First-principles data

* PbVO3 (P4mm), +1.5% biaxial strain in the (001) plane: CHGNet 0.3.0 (machine-learned potential) (remark: doubtful: it relaxed to a cell whose proportions differ from the given one's by over 8%) average volume per atom 14.9 Å3/atom; vs experiment: unstrained PbVO3 (P4mm): volume 13.53 Å³/atom (300 K, diffraction)
* Ba2 O6 Sn1 Ti1 (Amm2): rigid-ion Morse (force field) (remark: doubtful) average volume per atom 13.4 Å3/atom
* In2Te5 (diindium pentatelluride) (I4/m): PBEsol0 computed energy band gap 1.84 eV
* Al1 Ga1 N2 (Pmn2_1): DFT-PBEsol (remark: without LO-TO splitting) maximum zone-center phonon frequency (no LO-TO splitting) 714 cm^-1